Simulation summary

compound & symmetry & system & experiment & theory & remark & result \\
\hline
gamma′-TiCo$_3$ & - & under uniaxial strain of +1.5% in the [111] direction, other dimensions fixed & - & DFT (PBEsol) & - & average nearest-neighbor distance ⟨d$_{NN}$⟩ 2.508 Å; shortest Ti–neighbor distance in the first coordination shell 2.508 Å; maximum distance from Ti to its first-shell neighbors 2.533 Å \\
rhombohedral ZnAl$_2$Se$_4$ & R$\bar{3}$m & under biaxial strain of +2% in the (0001) plane & unstrained ZnAl2Se4 (I-4): band gap 3.52 eV (13 K, optical energy gap) & r2SCAN+D3(BJ) & - & calculated E$_g$ 1.43 eV \\
Pt3PbSb2 & Cmcm & - & - & MACE-MPA-0 (machine-learned potential) & - & lowest zone-centre optic mode frequency (negative when imaginary) 43.51 cm-1 \\
trigonal CdS & P3m1 & using the HgS cell parameters & unstrained CdS (P63mc): electron mass 0.21 m_e (average weighted mass) & HISS+SOC & - & conduction-band effective mass 0.19 mₑ \\
rhombohedral PbMo$_6$C$_3$Ge$_4$ & R3m & - & - & r2SCAN meta-GGA & - & atomic volume 15.5 A^3/atom \\
rhombohedral HfNbMoS$_6$ & R3 & - & - & HSE06 hybrid DFT & not the ground state; doubtful: it includes the strain energy of another functional's geometry & E$_f$ -1.13 eV atom⁻¹ \\
monoclinic ZrPt$_2$Se$_6$ & C2/m & - & - & HSE06 hybrid DFT & - & calculated E$_g$ 1.00 eV \\
InPd4BiSb2 & Cm & Imm2 order & - & BEEF-vdW & - & DOS within ~0.4 eV of E$_F$ 0.467 states/eV per atom \\
infinite-layer NdNiO$_2$ & - & - & - & r2SCAN meta-GGA & - & DOS within ~0.2 eV of E$_F$ 1.294 states/eV per atom; ⟨v$_F$⟩ 0.604 10⁵ m/s; spin polarisation of the electronic states near the Fermi level 98.78 %; largest local magnetic moment (spin contribution) 2.895 μ_B \\
tetragonal Ta$_4$RuFe$_3$ & P4/mmm & - & - & AM05 & - & net magnetic moment μ 0.42 Bohr magnetons per atom \\
monoclinic Au$_3$POSe$_3$ & Cm & - & - & DFT-LDA & - & DOS within ~0.2 eV of E$_F$ 0.126 states/eV per atom \\
tetragonal HfOSe & P4/nmm & under biaxial strain of -2.25% in the (110) plane & - & MACE-MPA-0 (machine-learned potential) & - & strain energy per atom 16.66 meV/atom; average in-plane stress (tensile positive) -8.501 GPa \\
trigonal In$_4$Al$_2$P$_3$As$_3$ & P3m1 & using the In$_4$Ga$_2$P$_3$As$_3$ cell parameters & - & DFT (PBEsol) & - & conduction-band effective mass 0.05 mₑ \\
trigonal ZrMo$_3$S$_2$Te$_6$ & P3m1 & - & - & HSE06 hybrid DFT & - & calculated E$_g$ 0.00 eV \\
trigonal Sr$_2$In$_6$Si & P$\bar{3}$m1 & - & - & DFT (PBEsol) & - & bulk modulus B 44 GPa \\
hexagonal RbHgCO$_3$F & P$\bar{6}$m2 & using the RbCdCO$_3$F cell parameters & - & r2SCAN meta-GGA & doubtful & calculated E$_g$ 0.62 eV \\